Simulation summary

Formula	Symmetry	Case	Method	Remark	Result	expt.
Ti3NiO6	R3	-	DFT-PBEsol	doubtful: it includes the strain energy of another functional's geometry	formation energy -2.6 eV/atom	-
Ge3Sn2SiN8	Pm	-	DFT (LDA)	-	formation energy -0.4 eV/atom	-
Ti8CN3	Cmmm	(100) surface, 7.0 Å film	DFT-PBEsol	-	surface energy 2.6 J/m2	-
(10-10)-oriented H-phase AlTi2C surface	-	5.3 Å film	DFT-PBE	-	work function 4.2 eV	-
(010)-oriented AlGa2In2As5 surface	Cm	6.2 Å film	SCAN	-	calculated smallest direct gap 0.799 eV	-
WNbS4	P-6m2	-	vdW-DF-C09	-	density of states within about 0.4 eV of the Fermi level 0.362 states/eV per atom	-
spinel Cu2GeO4	I41/amd	-	vdW-DF-cx	-	volume 11 Å³/atom	-
PtIrSi2	P21/m	-	DFT-PBEsol	-	lattice constant a 5.421 Å; lattice constant b 3.550 Å; lattice constant c 6.034 Å	-
vanadium(IV) selenide (VSe2)	P-3m1	sheet, 2 layers	r²SCAN+rVV10	-	work function 5.2 eV	VSe2 (P-3m1): work function = 5 eV (film, 1 layer, 300 K, synchrotron photoemission)
Sn2Zn3MgO8	R-3m	-	DFT-PBE	-	volume 12 Å³/atom	-
CoNiF4	Cmmm	neutral Co-on-Ni antisite, 24-atom cell	DFT-PBE	-	mean outward shift of the defect site's first shell of neighbours 0.017 Å; largest shift of a host atom 0.028 Å	-
Si2GeP3	-	sheet	MACE-MPA-0 (machine-learned potential)	-	energy of mixing from GeP and SiP as such sheets -2.515 meV/atom	-
NbTl3Se4	I-43m	-	DFT-PBE	-	volume 32 Å³/atom	-
spinel MnSc2Se4	-	neutral Mn monovacancy (V_Mn), 28-atom cell	DFT-PBE	-	net spin moment of the cell 13 μB; largest spin moment on one atom 4.095 μB	-
rammelsbergite (NiAs2)	Pnnm	-	DFT-PBEsol	-	lattice constant a 4.715 Å; lattice constant b 5.755 Å; lattice constant c 3.535 Å; density 7.220 g/cm³; mean distance to the nearest neighbour 2.329 Å; shortest distance between two atoms 2.329 Å	a = 4.758, b = 5.795, c = 3.544 Å (diffraction, on the paper's own axes), density = 7.1 g/cm³ (rammelsbergite, specific gravity)
Al2GaInO6	Cm	-	HSE06@PBE	-	calculated widest gap near the Fermi level 4.396 eV; calculated gap between filled and empty levels 4.396 eV	-
ZrHfYLi	P3m1	substitutional Ta impurity at the Hf site (Ta_Hf), 25% Ta	rSCAN	-	density of states within about 0.4 eV of the Fermi level 1.014 states/eV per atom	-
HfPtSSe3	Pm	sheet, 1 layer	PBE+D3(BJ)	doubtful	electron affinity 4.7 eV	-
(001)-oriented WCoP surface	Pnma	10.0 Å film	DFT (r2SCAN)	doubtful: it includes the strain energy of another functional's geometry	surface energy 2.5 J/m2	-
TiWMoHfO8	Pm	-	SevenNet-0 (machine-learned potential)	doubtful: it relaxed to a cell whose proportions differ from the given one's by over 8%	volume 12 Å³/atom	-
Al6WNb	Cmmm	-	DFT (r2SCAN)	doubtful	density of states within about 0.4 eV of the Fermi level 0.312 states/eV per atom	-
silver subfluoride (Ag2F)	P-3m1	H substituting for F, 11.1% H	rev-vdW-DF2	-	density of states within about 0.4 eV of the Fermi level 0.125 states/eV per atom	-
(11-20)-oriented HgCdSSe surface	R3m	6.5 Å film	hybrid DFT (HSE06)	-	calculated band gap 1.9 eV	-
(010)-oriented monoclinic KO3Cl surface	P21/m	14.0 Å film	DFT-PBEsol	-	surface energy 0.2 J/m2	-
BiP6	P-1	-	rev-vdW-DF2	-	density of states within about 0.4 eV of the Fermi level 0.372 states/eV per atom	-
MnMgF4	Cmmm	neutral F monovacancy (V_F) (next to 1 Mg and 2 Mn), 24-atom cell, from the pure elements	DFT-PBE	-	formation energy 5.5 eV	-
Ga2TeSe	P-6m2	substitutional Sb impurity at the Te site (Sb_Te), 1 in 8	PBE+D3(BJ)	-	substitution energy 1.2 eV	-
2H-carborundum	-	neutral C antisite on the Si site (C_Si), 36-atom cell	mBJ	-	calculated widest gap near the Fermi level 3.049 eV; calculated gap between filled and empty levels 3.049 eV	undoped SiC (2H, P63mc): band gap = 3.2 eV
Ga2SeS	P63mc	sheet, 4 layers	PBE+D3(BJ)	doubtful	ionization potential 4.9 eV	-
normal spinel magnesium gallium oxide	-	neutral Mg antisite on the Ga site (Mg_Ga), 28-atom cell	DFT-PBE	-	largest spin moment on one atom 0.089 μB	-
(10-10)-oriented TaSiC2 surface	P63mc	8.3 Å film	DFT-PBEsol	-	work function 5.0 eV	-
rock-salt LaS	Fm-3m	(001) surface, 17.4 Å film	DFT-PBEsol	-	density of states within about 0.2 eV of the Fermi level 0.495 states/eV per atom	-